Computed values

* C14 Laves phase TiFe₂ (space group P6₃/mmc, #194): rSCAN (remark: doubtful) density of states within about 0.4 eV of the Fermi energy 0.646 states/eV per atom, degree of spin polarisation around E_F -11.51 %, maximum local spin moment 2.430 μ_B; vs experiment: ordered moment = 1.4 μB (for Fe, the largest, on the 6h site, at 4 K)
* cubic boron nitride, (110)-oriented surface, 3.8 Å slab: MS2 IP 6.39 eV
* CaMgSiCO₆ (space group R3, #146): MACE-MPA-0 (machine-learned potential) Hill-averaged shear modulus G_H 31.28 GPa, VRH Young's modulus 82.69 GPa, Γ-point frequency of the computational cell's topmost phonon branch 1316 cm⁻¹, Poisson's ratio (Hill) 0.322, longitudinal acoustic velocity (polycrystalline average) 6.556 km/s, transverse elastic wave velocity in the polycrystal 3.359 km/s
* Mg2Zn3O5 (space group R3m): PBE+D3(BJ) (remark: doubtful: it includes the strain energy of another functional's geometry) formation energy -1.90 eV/atom
* B1 lead monoselenide, (110)-oriented surface, 8.8 Å slab: PET-OMAD-S (machine-learned potential) E_surf 0.33 J/m²
* ordered Ta₀.₅Nb₀.₅SSe (space group C2/m, #12): PBE+D3(BJ) formation energy -0.96 eV/atom
* bismuth(I) chloride (BiCl) (space group C2/m, #12), neutral bismuth vacancy (5-fold site), Cl-rich environment, 24 atoms per supercell: MACE-MPA-0+D3(BJ) (machine-learned potential) formation energy E_f -0.86 eV
* iridium (Ir), (001)-oriented surface, 3.8 Å slab: optB86b-vdW (remark: doubtful: it includes the strain energy of another functional's geometry) E_surf 3.30 J/m²
* RuFe2Ni (space group P4/mmm): PBE K_0 149 GPa
* Ag₂NiSn, thin (100)-oriented layer, about 9 Å thick, orientation given in the ordered crystal's axes, with gold in place of the outermost nickel: PBE density of states within about 0.2 eV of the Fermi energy 0.431 states/eV per atom
* MgZnO2 (space group P4/mmm), (110) surface, 10.6 Å film: PBEsol conduction band minimum below the vacuum level 3.30 eV
* ordered Ta₀.₅Nb₀.₅P (space group Imm2, #44), (010)-oriented surface, 8.4 Å slab: PBE E_surf 2.72 J/m²
* CrFeB₄ (space group P6̄m2, #187), neutral boron vacancy (site 1 of 2), 24-site supercell: PBEsol (remark: doubtful) total magnetization of the cell 1.634 μ_B
* ThCr2Si2-type barium iron arsenide, (100)-oriented surface, 11.7 Å slab: PBEsol (remark: doubtful) mean distance to the closest neighbouring atom 2.473 angstrom, distance between the top and bottom atomic planes of the slab 9.962 angstrom, shortest nearest-neighbor distance 2.225 angstrom
* β-Si3N4 (space group P63/m), Sb substituting for Si, 1 in 12: PBEsol (remark: doubtful) total magnetization of the cell 0.500 μ_B, maximum local spin moment 0.072 μ_B
* Al₆As₅P (space group P31m, #157), (101̄0)-oriented surface, 18.1 Å slab: PBE IP 5.34 eV